Computed values

compound	space group	case	theory	remark	result	lab value
Sn2AgTeSe3	R-3m	neutral N interstitial (N_i), supercell of 28 atoms	DFT (r2SCAN)	-	greatest distance moved by any host atom 1.477 Å	-
Al5RuTi	P4/mmm	Co substituting for Ru (Co_Ru), 1 of 4 replaced	AM05	-	density of electronic states g(E) within roughly 0.4 eV on either side of the Fermi level 0.437 states/eV per atom	-
Ga2HgSe3Te	P1	Li substituting for Hg (Li_Hg), 1 of 5 replaced	DFT (r2SCAN)	-	ΔE_sub -0.87 eV	-
Ge2SbSe3	P21/m	sheet, 2 layers	DFT-LDA	-	computed energy band gap 0.00 eV	-
NiEuGe3	I4mm	(100) face, 8.6 Å thin film	DFT (PBEsol)	-	⟨d_NN⟩ 2.472 Å; distance between the top and bottom atomic planes of the slab 6.673 Å; shortest interatomic distance 2.254 Å	-
Ga2SSeTe	Cc	(010) surface, 6.9 Å film	DFT-LDA	-	ionization energy 5.39 eV	-
ZrHfY2N4	P2/m	neutral Zr on the Hf site (Zr_Hf), 32-atom simulation cell, with respect to the elemental phases	hybrid DFT (HSE06)	doubtful: it includes the strain energy of another functional's geometry	E_f -0.05 eV	-
PdPS	P213	(001) surface, 14.5 Å film	DFT (r2SCAN)	-	computed energy band gap 0.00 eV	bulk PdPS (Pbcn): band gap = 1.4 eV (single crystal, 300 to 450 K, thermal gap, twice the activation energy, resistivity vs temperature)
Ti2NSb	P63/mmc	(10-10) face, 13.9 Å thin film	r2SCAN+SOC	-	density of electronic states g(E) within roughly 0.2 eV on either side of the Fermi level 0.693 states/eV per atom	-
Al4Ga3InSb7As	P1	-	B1WC	doubtful: it includes the strain energy of another functional's geometry	excess enthalpy over a mechanical mixture of C2 InGa3Al4As8 and C2 InGa3Al4Sb8 9.191 meV atom⁻¹	-
Ni5Fe	Cmmm	(010) face, 5.2 Å thin film	MACE-MPA-0 (machine-learned potential)	-	γ_surf 2.14 J/m2	-
zinc blende ZnS	-	Si substituting for Zn (Si_Zn), 1 of 16 replaced	hybrid DFT (HSE06)	doubtful	computed largest eigenvalue gap in the neighborhood of the Fermi level 1.829 eV	undoped ZnS (sphalerite, F-43m): band gap = 3.6 eV (at Γ)
Cu2AgCo9	C2/m	Pt substituting for Cu (Pt_Cu), 1 of 8 replaced	DFT (r2SCAN)	-	density of electronic states g(E) within roughly 0.4 eV on either side of the Fermi level 0.818 states/eV per atom; degree of spin polarisation around E_F -67.82 %; total spin moment m_s of the cell 69.2 Bohr magnetons; largest atomic spin magnetic moment 2.020 Bohr magnetons	-
AgNa4Cl5	R-3m	(11-20) face, 4.0 Å thin film	DFT (PBEsol)	-	⟨d_NN⟩ 2.599 Å; distance between the top and bottom atomic planes of the slab 2.469 Å; shortest interatomic distance 2.516 Å	-
ZrCu2Te3	C2/m	(001) face, 7.1 Å thin film	DFT-LDA	doubtful: it includes the strain energy of another functional's geometry	γ_surf 0.42 J/m2	-
TbNi4Au	F-43m	neutral Tb vacancy, 24-atom cell	PBEsol+DMFT	-	largest screened d-shell local moment in the paramagnetic phase 0.316 Bohr magnetons; highest instantaneous on-site magnetic moment of the d electrons 1.025 Bohr magnetons	-
InAlFe3Si3	P-1	-	MS2	doubtful: it includes the strain energy of another functional's geometry	heat of formation -0.19 eV/atom	-
Ni3Pd	R-3m	(11-20) face, 5.1 Å thin film	hybrid DFT (HSE06)	-	work function Φ 4.18 eV	-
Re2NiO8	P-3m1	atomically thin sheet, layer count 2	vdW-DF2	doubtful	conduction-band effective mass 4.13 m_e	-
ordered Mg0.5Zn0.5Te	-	slab cut parallel to the (110) plane, thickness t ≈ 11 Å	GAM	-	ionization energy 5.23 eV	-
Pt2Mg5	P-1	neutral missing Mg atom (V_Mg) (next to 5 Mg and 3 Pt), 28-atom simulation cell, Pt-rich chemical potentials	hybrid DFT (HSE06)	doubtful: it includes the strain energy of another functional's geometry	E_f 0.34 eV	-
Sn2Te5	C2/m	(010) face, 8.6 Å thin film	DFT (r2SCAN)	-	electron affinity 4.08 eV	-
GaCaI3	C2/m	(110) face, 6.5 Å thin film	DFT (PBEsol)	-	computed energy band gap 2.98 eV	-
Ni7Nb	P-6m2	-	AM05	doubtful: the average over energy may be far from the value at the Fermi level itself, and can even change the other way	density of electronic states g(E) within roughly 0.4 eV on either side of the Fermi level 1.439 states/eV per atom	-
AlTa3Nb2	R-3m	-	mBEEF	-	volume per atom 17.5 Å³/atom	-
GaAl3N2P2	P3m1	(11-20) surface, 5.2 Å film	r2SCAN+rVV10	-	ionization energy 5.62 eV	-
Al3PtRu2	Cmmm	Ni substituting for Al (Ni_Al) (14-fold site), 1 of 12 replaced	GAM	-	density of electronic states g(E) within roughly 0.4 eV on either side of the Fermi level 0.483 states/eV per atom	-
ZrRh3Zn2	P-3m1	neutral Zn vacancy (site 1 of 3), 36-atom cell	DFT (r2SCAN)	-	density of electronic states g(E) within roughly 0.4 eV on either side of the Fermi level 0.393 states/eV per atom	-
Zr3Hf4C7	R3m	neutral missing C atom (V_C) (site 5 of 7), 42-atom simulation cell, with respect to the elemental phases	r2SCAN+SOC	doubtful: it includes the strain energy of another functional's geometry	E_f 1.25 eV	-
AuY2	Pnma	-	DFT (PBEsol)	-	volume per atom 25.4 Å³/atom	volume = 26.05 Å³/atom (293 K, diffraction)
CdTlRbSe2	C2/m	(010) face, 4.4 Å thin film	DFT (PBEsol)	-	computed smallest valence-to-conduction band gap at the same k-point 2.002 eV	-
Al5W	P6322	Pb substituting for Al (Pb_Al) (site 1 of 3), 1 of 40 replaced	DFT (r2SCAN)	-	density of electronic states g(E) within roughly 0.4 eV on either side of the Fermi level 0.192 states/eV per atom	-